At the r2SCAN+rVV10 level, AgSeH [Aem2] shows an average volume per atom of 20.0 Å3/atom.
At the r²SCAN level, Ti2Ni5Ir [Pbam] shows an average volume per atom of 11.9 Å3/atom.
According to r²SCAN, Co3S4 [C2/m] has an average volume per atom of 13.6 Å3/atom. As measured, Co3S4 (Fd-3m) has a volume of 14.84 Å³/atom (diffraction).
According to r²SCAN, Pd3Pt4Ge [I4/mmm] has an average volume per atom of 15.0 Å3/atom.
According to r²SCAN, Ba8Pd2PtAu [P2/m] has an average volume per atom of 45.6 Å3/atom.
At the r²SCAN level, Ca2GeSi2 [C2/m] shows an average volume per atom of 22.6 Å3/atom.
According to r2SCAN+rVV10, TaMoSe4 [P-6m2] has an average volume per atom of 21.5 Å3/atom.
According to r2SCAN+rVV10, PdSCl2 [P-1] has an average volume per atom of 22.2 Å3/atom.
At the r2SCAN+U level, Zn2CrWO6 [P2_1/c] shows an average volume per atom of 10.2 Å3/atom.
At the r2SCAN+U level, FrMnF4 [P4/n] shows an average volume per atom of 17.4 Å3/atom.
According to r²SCAN, PdAgZn4 [C2/m] has an average volume per atom of 14.5 Å3/atom.
At the r²SCAN level, Ti5Mo [P4/mmm] shows an average volume per atom of 17.1 Å3/atom.
According to r2SCAN+U+rVV10, Ti3OCl7 [Cm] has an average volume per atom of 21.8 Å3/atom.
According to r²SCAN, Ti5Fe4Ir [P4/mmm] has an average volume per atom of 13.7 Å3/atom.
According to r²SCAN, Ca2Rh5InP2 [P4/mbm] has an average volume per atom of 16.4 Å3/atom.
At the r2SCAN+rVV10 level, C3H8N4O2S [P2_1/c] shows an average volume per atom of 9.8 Å3/atom. Experimentally, it has a volume of 10.12 Å³/atom (100 K, diffraction).
According to r2SCAN+rVV10, PbCu6O2(SeO3)2Cl5 [C2/m] has an average volume per atom of 16.9 Å3/atom. Measurements on it find a volume of 17.23 Å³/atom (293 K, diffraction).
According to r²SCAN, SrScGa [P4/nmm] has an average volume per atom of 28.7 Å3/atom.
At the r²SCAN level, YMg2Rh4Sn [R-3m] shows an average volume per atom of 16.4 Å3/atom.
According to r²SCAN, K5AmO6 [C2/m] has an average volume per atom of 17.8 Å3/atom.
According to r²SCAN, V12RhSn3 [Pmmm] has an average volume per atom of 14.8 Å3/atom.
At the r2SCAN+U level, MgTiO(BO3) [Pmc21] shows an average volume per atom of 9.9 Å3/atom.
At the r²SCAN level, Sc2Ni2Sn3 [Cmcm] shows an average volume per atom of 19.4 Å3/atom.
According to r²SCAN, Ag6Au3Sn [P21/m] has an average volume per atom of 18.0 Å3/atom.
At the r²SCAN level, K6U2Mo4O21 [P-1] shows an average volume per atom of 18.3 Å3/atom. Measurements on K6U2Mo4O21 (P-1) find a volume of 18.02 Å³/atom (diffraction).
According to r2SCAN+rVV10, La2Ru2I [P6_3/mmc] has an average volume per atom of 28.6 Å3/atom.
At the r²SCAN level, SrPdGa6 [P4/mmm] shows an average volume per atom of 19.4 Å3/atom.
At the r2SCAN+rVV10 level, CsBeScTe3 [Cmcm] shows an average volume per atom of 32.2 Å3/atom.
According to r²SCAN, Y2Fe [C2/m] has an average volume per atom of 25.9 Å3/atom.
According to r2SCAN+rVV10, C10H10Cl4I2N2O2U [C2/m] has an average volume per atom of 14.9 Å3/atom. Experiment gives it a volume of 15.22 Å³/atom (293 K, diffraction).
According to r²SCAN, La2Ni4RhSb3 [P-4m2] has an average volume per atom of 19.2 Å3/atom.
At the r²SCAN level, NpSiH [Cmcm] shows an average volume per atom of 15.4 Å3/atom.